DFT results

## chalcopyrite CuGaS2
PET-OMat-S (machine-learned potential) results
volume per atom: 19.1 Å³ per atom
lab value: volume 18.75 Å³/atom (diffraction)

## RhTe2 (space group Pnnm), (100) surface, 10.8 Å film
PET-OMAD-S (machine-learned potential) results
surface formation energy: 0.97 J m-2

## tetragonal Fe4Pt5Ni7 (space group No. 115), substitutional Ag on the Pt site (next to 4 Fe and 8 Ni), 20% Ag doping
DFT-PBEsol results
density of states within about 0.4 eV of the Fermi energy: 0.933 states/eV per atom
spin polarization near the Fermi level: -54.71 %
net spin magnetic moment per cell: 18.19 μB
maximum site-projected spin moment: 3.033 μB

## tetragonal Ga2AlPAs2 (space group No. 119), (100) surface, film 7.9 angstroms in thickness
HSE06@PBE results
theoretical band-gap energy: 1.75 eV